Simulation summary

Calculations on the magnesium manganese boride MgMnB₄ (space group Pbam, No. 55) (spin-restricted) with HSE06 yield an atomic volume of 8.5 Å^3/atom.
With r²SCAN, we obtain for the lithium copper telluride LiCuTe (space group F-43m, No. 216) an atomic volume of 20.0 Å^3/atom.
With HSEsol, we obtain for the potassium vanadium tungsten oxide KVWO₆ (space group Cc, No. 9) an atomic volume of 14.6 Å^3/atom.
With PBEsol, we obtain for the lithium magnesium hafnium nitride Li₅MgHf₁₈N₂₄ (space group P-3m1, No. 164) an atomic volume of 10.9 Å^3/atom.
Calculations on SmInS3 (space group Pnma) with HSE06+D3 yield an atomic volume of 21.1 Å^3/atom.
With r²SCAN+rVV10, we obtain for GaLiGe₂N₄ (space group I-42m, No. 121) an atomic volume of 10.8 Å^3/atom.
With r²SCAN+U, we obtain for MnF2 (space group Pnma) an atomic volume of 11.8 Å^3/atom. In experiments on MnF2 (P42/mnm), the volume is 13.10 Å³/atom (diffraction).
Calculations on MoVO₅F (space group P2₁, No. 4) with r²SCAN+U yield an atomic volume of 12.8 Å^3/atom.
Calculations on ReWBa₂Rb₃SiO₁₂ (space group P-1, No. 2) with r²SCAN0 yield an atomic volume of 20.4 Å^3/atom.
With r²SCAN, we obtain for Ag3Zn5Al3 (space group P3m1) an atomic volume of 15.6 Å^3/atom.
With r²SCAN, we obtain for CoRu3Sb9Te3 (space group R3) an atomic volume of 25.0 Å^3/atom.
Calculations on the niobium copper boride Nb₃CuB₃ (space group Cmcm, No. 63) with r²SCAN yield an atomic volume of 11.4 Å^3/atom.
With r²SCAN, we obtain for BeAg₂GeTe₄ (space group I-42m, No. 121) an atomic volume of 28.9 Å^3/atom.
Calculations on the magnesium tin tantalum oxide Mg₂SnTa₂O₉ (space group C2/c, No. 15) with HSE06 yield an atomic volume of 11.5 Å^3/atom.
Calculations on Mn₅Ge₃O₁₂ (space group I4₁/a, No. 88) with r²SCAN+U yield an atomic volume of 11.1 Å^3/atom.
Calculations on the platinum hafnium oxide Pt₂HfO₆ (space group P4₂/mnm, No. 136) with r²SCAN yield an atomic volume of 11.5 Å^3/atom.
With r²SCAN+rVV10, we obtain for Tl3AsS3 (space group P213) an atomic volume of 26.9 Å^3/atom. In experiments on Tl3AsS3 (R3m), the volume is 26.41 Å³/atom (diffraction).
With r²SCAN+rVV10, we obtain for Zn4Al4Sb3AsTe4 (space group Pm) an atomic volume of 27.8 Å^3/atom.
With r²SCAN, we obtain for Be₂TeS (space group I-42d, No. 122) an atomic volume of 18.2 Å^3/atom.
Calculations on the zinc hafnium tin nitride Zn₂HfSnN₄ (space group Pc, No. 7) with r²SCAN yield an atomic volume of 13.4 Å^3/atom.
Calculations on Pd2CuZn2Ga (space group Pmc21) with r²SCAN yield an atomic volume of 13.7 Å^3/atom.
With r²SCAN, we obtain for Tl2Nb2O7 (space group Ima2) an atomic volume of 13.9 Å^3/atom.
Calculations on Sn₅Cs₂Si₃B₁₆N₁₆F₂₄ (space group P1, No. 1) with HSE06 yield an atomic volume of 15.9 Å^3/atom.
Calculations on indium thioiodide (space group Pbca, No. 61) with HSE06 yield an atomic volume of 39.4 Å^3/atom.
Calculations on MgNiAl2 (space group Cmcm) with r²SCAN yield an atomic volume of 15.6 Å^3/atom.
With HSE06, we obtain for Na5VS4 (space group P21/m) an atomic volume of 22.6 Å^3/atom.
With r²SCANh, we obtain for HfGa₄Lu₃Cs₇O₁₆ (space group P-4, No. 81) an atomic volume of 20.7 Å^3/atom.
With r²SCAN, we obtain for AlIr2O6 (space group Pnnm) an atomic volume of 10.1 Å^3/atom.
With r²SCAN, we obtain for L21 SnNi₂Sc an atomic volume of 15.0 Å^3/atom. Experimentally, SnNi2Sc (Fm-3m) has a volume of 15.10 Å³/atom (diffraction).
Calculations on Be3Si3O6N2 (space group R3) with r²SCAN yield an atomic volume of 9.3 Å^3/atom.
Calculations on trisodium nitride (space group Pnma, No. 62) with r²SCAN yield an atomic volume of 17.8 Å^3/atom. Experiment gives Na3N (Pm-3m) a volume of 26.37 Å³/atom (293 K, diffraction).
Calculations on the strontium magnesium silicide SrMg₂Si₂ (space group I4/mmm, No. 139) with r²SCANh yield an atomic volume of 22.5 Å^3/atom.